Task: estimate the PET-OMat-S (machine-learned potential) result for cesium magnesium tin silicide (Cs4Mg2SnSi) in #38.
Answer: volume 45.8 Å³/atom

Task: estimate the SevenNet-0 (machine-learned potential) result for K2B4BiPO12 in #2.
Answer: volume 12.4 Å³/atom

Q: What does PET-OMat-S (machine-learned potential) give for intermetallic BaRhPtIn2 in #129?
A: The volume is 24.8 Å³/atom.

Task: estimate the PET-OMAD-S (machine-learned potential) result for LaCsSeTe in R3m.
Answer: volume 38.1 Å³/atom

Task: estimate the rVV10 result for InSbSe in #6.
Answer: volume 34.4 Å³/atom

Task: estimate the HSE06+D3 result for Sb6S3Se2Te4 in #8.
Answer: volume 28.8 Å³/atom

Task: estimate the r2SCAN+D3(BJ) result for niobium molybdenum sulfide (NbMo3S8) in #8.
Answer: volume 18.0 Å³/atom

Q: What does SevenNet-0 (machine-learned potential) give for PbSn4SeTe4 in #139?
A: The volume is 32.4 Å³/atom.

Task: estimate the GGA-PBEsol result for intermetallic SrCu3 in #194.
Answer: volume 19.2 Å³/atom

Task: estimate the r2SCAN meta-GGA result for Rh3Pt7 in C2/m.
Answer: volume 14.8 Å³/atom

Q: What does GGA-PBEsol give for ilmenite nickel titanium oxide (remark: not the ground state)?
A: The volume is 9.8 Å³/atom.
Experimentally, it has a volume of 10.11 Å³/atom (diffraction).

Q: What does PET-MAD-S 1.6+D3(BJ) (machine-learned potential) give for Sn2PtS5Se in #8?
A: The volume is 21.9 Å³/atom.

Q: What does PET-MAD-S 1.6 (machine-learned potential) give for intermetallic Sr4CaZn in #123?
A: The volume is 44.4 Å³/atom.

Q: What does HSE06 hybrid DFT give for hafnium cobalt germanide (Hf3Co2Ge3) in #63?
A: The volume is 15.8 Å³/atom.

Task: estimate the HSE06 hybrid DFT result for Cd2Si2P3As in #5.
Answer: volume 21.8 Å³/atom

Task: estimate the optB88-vdW result for AlSbO4 in C2/m.
Answer: volume 12.5 Å³/atom

Q: What does MACE-MPA-0 (machine-learned potential) give for intermetallic Ni4Au2Cu2Ag in #8?
A: The volume is 13.5 Å³/atom.

Task: estimate the MACE-MPA-0 (machine-learned potential) result for tantalum titanium carbide (Ta3TiC4) in #166.
Answer: volume 10.9 Å³/atom

Task: estimate the r2SCAN meta-GGA result for intermetallic NiPt2Ag5 in #65.
Answer: volume 15.9 Å³/atom

Q: What does r2SCAN+D4 give for magnesium mercury zinc selenide (MgHg2Zn2Se5) in #119?
A: The volume is 25.7 Å³/atom.

Task: estimate the GGA-PBEsol result for intermetallic V6Mo in #2.
Answer: volume 13.3 Å³/atom

Q: What does GGA-PBEsol give for Bi3AsSe3 in P21/m?
A: The volume is 28.8 Å³/atom.

Q: What does GGA-PBEsol give for rhodium zinc boride (Rh6Zn5B) in #71?
A: The volume is 12.6 Å³/atom.

Task: estimate the PET-MAD-S 1.6 (machine-learned potential) result for intermetallic La2Pd2Sn in #127.
Answer: volume 24.9 Å³/atom

Q: What does GGA-PBEsol give for intermetallic Sc10CoNi in #2?
A: The volume is 20.7 Å³/atom.

Q: What does AM05 give for intermetallic WNi2 in #191?
A: The volume is 12.0 Å³/atom.

Task: estimate the MACE-MPA-0 (machine-learned potential) result for intermetallic Ag2CuIn in #12.
Answer: volume 17.5 Å³/atom

Task: estimate the PET-OMat-S (machine-learned potential) result for iridium germanide (Ir3Ge) in #140.
Answer: volume 14.6 Å³/atom

Q: What does PET-OMat-S (machine-learned potential) give for intermetallic TiNbWAl in #216?
A: The volume is 16.6 Å³/atom.

Task: estimate the GGA-PBEsol result for intermetallic IrCo2Cu2Al5 in #12.
Answer: volume 13.4 Å³/atom

Task: estimate the GGA-PBEsol result for AlIn2N2P in Imm2.
Answer: volume 16.5 Å³/atom

Q: What does GGA-PBEsol give for intermetallic Ru2Co2NiRh in #25?
A: The volume is 12.0 Å³/atom.